Calculated properties

Y2Zn2O5 in Pbcn
functional: r2SCAN
net magnetic moment μ: 0.0 μ_B/atom

PtTiF7 in Ama2
functional: HSE06+D3
atomic volume: 14 Å^3/atom

NaSrI3 in R-3
functional: HSE06
theoretical smallest direct gap: 4.93 eV

marcasite FeTe2 in Pnnm
functional: r2SCAN+rVV10
atomic volume: 21 Å^3/atom
lab value: volume = 21.44 Å³/atom (diffraction)

Mg3Be4As4Se in R-3m
functional: HSE06
theoretical smallest direct gap: 2.69 eV

CoFeSe3 in C2/c
functional: r2SCAN+rVV10
density: 6.13 g/cm^3
cohesive energy of the solid: 3.87 eV per atom
total density of states (TDOS) at E_F: 0.317 per eV per atom

Ca2PdAs in Amm2
functional: r2SCAN
remark: the magnetic order is undecided
largest local moment: 0.04 μB
μ_0M: 0.05 T
magnitude of the spin polarisation of the Fermi-level density of states: 10 %

FeV2N3 in P-6m2
functional: PBEsol
modulus of elasticity in shear: 196 GPa
tensile modulus: 484 GPa

CuAu-I-type Ga2SbAs
functional: r2SCAN+rVV10
density: 5.49 g/cm^3
E_compound − E_competing phases: 35 meV atom⁻¹
cohesive energy of the solid: 3.27 eV per atom

Er7Mn8O24 in Pm
functional: r2SCAN+U
B_0: 185 GPa

Ca2SBr2 in R-3m
functional: diffusion Monte Carlo on cohesion (with LDA's fixed nodes, against r2SCAN+rVV10)
DMC correction to the cohesive energy: -0.15 eV per atom

Y2CrO6 in P-1
functional: r2SCAN
enthalpy of formation: -3.0 eV per atom

VMn4B3 in I4/mcm, (201) slab
functional: r2SCAN
surface energy per unit area: 2.9 J m-2

ScMoN2 in P-4m2
functional: r2SCAN
density: 6.60 g/cm^3
E_compound − E_competing phases: 15 meV atom⁻¹
cohesive energy of the solid: 6.16 eV per atom

Ti3VN4 in P6_3/mmc
functional: r2SCAN
enthalpy of formation: -1.7 eV per atom

MgMoF8 in P2/c
functional: r2SCAN+rVV10
density: 3.52 g/cm^3
E_compound − E_competing phases: 31 meV atom⁻¹
cohesive energy of the solid: 4.52 eV per atom